[GGA-PBEsol] cubic Cd4SO3 [P-43m, cubic]: V/N = 18.1 Å³/atom
[WC] tetragonal SnSi5 [I-4m2, tetragonal], [001] axis strained by +3%, remaining dimensions unchanged: E_strained − E_unstrained = 8.152 meV/atom, applied uniaxial stress (σ > 0 for tension) = 3.844 GPa
[WC] HfTiNbIn [P4mm]: density of states within about 0.2 eV of the Fermi energy = 0.984 states/eV per atom, average v_F = 3.272 10⁵ m/s
[r²SCAN] monoclinic ZrHfCa2SbP3 [Pm, monoclinic]: density of states within about 0.2 eV of the Fermi energy = 0.139 states/eV per atom
[rVV10] Ir2SnGeSe8 [P-1]: bulk modulus B_0 = 46 GPa
[HSE] tetragonal Zn4RbP2As [P4/mmm, tetragonal]: computed direct gap E_g,dir = 0.961 eV
[r²SCAN] BaPo [Fm-3m]: static ε_r = 12.4
[MS1] orthorhombic Ni4PtPdFe2B4 [Amm2, orthorhombic]: total magnetic moment per atom = 0.42 μ_B/atom
[r2SCAN+D3(BJ)-ATM] orthorhombic AlZnCa2 [Cmcm, orthorhombic]: density of states within about 0.2 eV of the Fermi energy = 0.614 states/eV per atom
[PET-OMat-S (machine-learned potential)] rhombohedral SnGeSeTe [R3m, rhombohedral]: Voigt–Reuss–Hill shear modulus = 16.52 GPa, E_Hill = 41.61 GPa, C11 = 65.00 GPa, C12 = 18.86 GPa, C13 = 20.16 GPa, C33 = 29.68 GPa
[optB86b-vdW] tetragonal Al6Rh4NbTa [I4/mmm, tetragonal]: V/N = 14.4 Å³/atom
[r²SCAN] monoclinic Cu2Ge3O8 [C2/m, monoclinic] (remark: not the ground state; doubtful: two programs disagree under PBEsol): largest local magnetic moment (spin contribution) = 0.706 μB
[MS0] monoclinic Nb2MgS6 [C2/m, monoclinic], fixed MgV2S6 cell: computed band gap = 1.41 eV
[HSE] orthorhombic Ag2Se (silver(I) selenide) [Pnma, orthorhombic] (remark: doubtful): computed direct gap E_g,dir = 0.386 eV [experiment: Ag2Se (P212121): band gap 0.08 eV (293 K)]
[HSE] Ba2BO3Br [P-3m1]: formation energy per atom = -2.85 eV/atom
[rVV10+SOC] CuAl [P4/mmm]: V/N = 13.6 Å³/atom [experiment: CuAl (C2/m): volume 14.03 Å³/atom (diffraction)]